Computed values

Q: What does r2SCAN meta-GGA give for γ-titanium monohydride in No. 131?
A: The volumetric mass density is 4.08 g/cm3, the decomposition energy (negative if stable) is -9 meV atom⁻¹ and the Fermi-level density of states is 0.44 per eV per atom.

Q: What does Boltzmann equation in PET-MAD, on a structure that the potential relaxed and DFT didn't give for marcasite FeTe2 in Pnnm (temperature: 300)?
A: The average lattice thermal conductivity at 300 K from the Boltzmann transport equation with a machine-learned potential is 16.48 W m-1 K-1, the lattice thermal conductivity (LTC) along the highest-LTC direction, MLFF-based BTE, 300 K is 17.11 W m-1 K-1, the smallest eigenvalue of κ_lat (ML potential, phonon BTE, T = 300 K) is 16.03 W m-1 K-1, the κph anisotropy ratio (max/min, 300 K, MLFF + BTE) is 1.07, the MLIP-BTE average κ_lat at 300 K with no isotope scattering is 17.57 W m-1 K-1 and the MLIP-predicted mean relative line width of the phonon modes at 300 K from the Peierls-Boltzmann equation is 0.5 %.
In the lab, FeTe2 (Pnnm) shows a thermal conductivity of 3.36 W/(m K) (polycrystal, 300 K, measured total).

Q: What does r2SCAN with independent particles and HSE06's gap, at 589 nm give for YCuS2 in No. 62?
A: The birefringence at 589 nm (if below the direct band gap) is 0.188 and the real part of the refractive index at 589 nm (provided the direct gap exceeds the photon energy) is 2.78.

Q: What does r2SCAN meta-GGA give for yttrium nitride in No. 194 (nonmagnetic calculation)?
A: The enthalpy of formation is -1.9 eV per atom.
Experimentally, YN (Fm-3m) has a formation enthalpy of -301 kJ/mol (298 K).

Q: What does phonons alone in r2SCAN, at 300 K give for Sc2PbTe in P-6m2?
A: The electron mean free path at 300 K is 10.9 nm.

Q: What does r2SCAN meta-GGA give for BaSrCu2Si2 in No. 164?
A: The mean atomic volume is 24 Å3/atom.

Task: estimate the r2SCAN+D4 result for LiAuS in No. 70.
Answer: electron band mass 0.22 m0

Task: estimate the r2SCAN meta-GGA result for Li2Rh2PdZn in No. 187 (element: Li).
Answer: lithium binding energy (weakest-bound atom) 1.35 eV, deintercalation potential of the least strongly bound Li atom 1.35 V, effective volume of the most weakly bound Li atom 2.7 Å^3 and net magnetic moment of the cell with one Li atom removed relative to the pristine cell 0.54 Bohr magnetons

Task: estimate the rev-vdW-DF2 result for PdPtTe3 in No. 166.
Answer: volumetric mass density 9.44 g/cm3, decomposition energy (negative if stable) 8 meV atom⁻¹ and Fermi-level density of states 0.36 per eV per atom

Q: What does r2SCAN+rVV10, for the best-conducting or the mean polarisation give for Sc3SnB in Pm-3m?
A: The lowest plasmon energy for the most conductive or the average polarisation is 7.66 eV.

Task: estimate the r2SCAN meta-GGA result for ZrNb in No. 221.
Answer: volumetric mass density 7.37 g/cm3, decomposition energy (negative if stable) 161 meV atom⁻¹, cohesive energy per atom 5.90 eV per atom and Fermi-level density of states 1.37 per eV per atom

Task: estimate the r2SCAN meta-GGA result for RbSbO3 in I41md.
Answer: volumetric mass density 5.66 g/cm3 and cohesive energy per atom 4.06 eV per atom

Q: What does r2SCAN meta-GGA give for potassium perrhenate in No. 88?
A: The volumetric mass density is 4.74 g/cm3, the decomposition energy (negative if stable) is -210 meV atom⁻¹ and the cohesive energy per atom is 5.30 eV per atom.
Measurements on it find a density of 4.68 g/cm³ (tetragonal).

Q: What does HSE06 hybrid DFT give for Li5Al3Si2P2 in No. 115?
A: The mean atomic volume is 17 Å3/atom.

Q: What does DD-r2SCANH with spin-orbit coupling give for Tl5Se2I in No. 140?
A: The calculated E_gap is 1.1 eV.

Task: estimate the r2SCAN meta-GGA result for Cs2Au in No. 140.
Answer: enthalpy of formation -0.2 eV per atom

Q: What does r2SCAN+rVV10 give for CaBCl5 in Cm?
A: The calculated E_gap is 3.0 eV.

Q: What does r2SCAN+rVV10 give for TiSiSe4 in C2/m?
A: The enthalpy of formation is -0.8 eV per atom.

Q: What does HSE06 hybrid DFT give for Tc2O7 in Pbca?
A: The calculated E_gap is 4.0 eV.

Q: What does r2SCAN meta-GGA give for MgPt4AlSi in P4/mmm?
A: The intrinsic resistivity at 300 K is 5 μΩ·cm.

Q: What does DFT (PBEsol) give for Pr2PbN in No. 194?
A: The αK_T (PBEsol, 300 K) is 2.37 MPa/K.

Q: What does HSE06 hybrid DFT give for RbO2H in No. 36?
A: The calculated smallest valence-to-conduction band separation at the same k-point is 4.99 eV.

Q: What does r2SCAN+rVV10 give for LiSb3O4Cl2 in No. 38?
A: The net magnetic moment μ is 0.0 μB/atom.

Task: estimate the DFT (PBEsol) result for Li2TiWO6 in No. 146.
Answer: electronic part of the relative permittivity (εel) 5.78, frequency of the lowest Γ-point optical mode 152 1/cm, highest Γ-point phonon frequency including LO–TO splitting 906 1/cm and average frequency of the IR-active modes 191 1/cm

Q: What does r2SCAN meta-GGA give for CaAlSi in No. 187?
A: The solar absorptance αs (flat surface) is 56 %, the plasmonic figure of merit −ε′/ε″ at 300 nm is 0.49, the reflectivity at 300 nm is 55 % and the visible light transmittance of a film 10 nm thick is 41 %.

Task: estimate the r2SCAN meta-GGA result for K3Y2V3O12 in No. 230.
Answer: enthalpy of formation -2.9 eV per atom

Task: estimate the r2SCAN meta-GGA result for Ti2VIr2B2 in No. 65.
Answer: mean atomic volume 12 Å3/atom

Q: What does r2SCAN meta-GGA give for HfMnB4 in No. 65?
A: The enthalpy of formation is -0.7 eV per atom.

Task: estimate the r2SCAN+rVV10 result for Rb3(NO2)Br2 in No. 1 (gap: HSE06, wavelength: 589, thickness: 500).
Answer: calculated EP at the smallest direct gap 0.02 eV

Task: estimate the derived from a calculation of effective masses (r2SCAN on HSE06+D3's structure, without spin-orbit coupling) result for SnAsI in R3m.
Answer: average in-plane electron effective mass (r2SCAN) 0.31 m0

Task: estimate the r2SCAN meta-GGA result for KLaPd4 in No. 216.
Answer: enthalpy of formation -0.5 eV per atom

Q: What does PET-OMAD, Reuss's bound at 300 K (on a structure that the potential relaxed and DFT didn't) give for NaHgSb in No. 216?
A: The MLFF Reuss bound on the bulk modulus at T = 300 K is 32 GPa.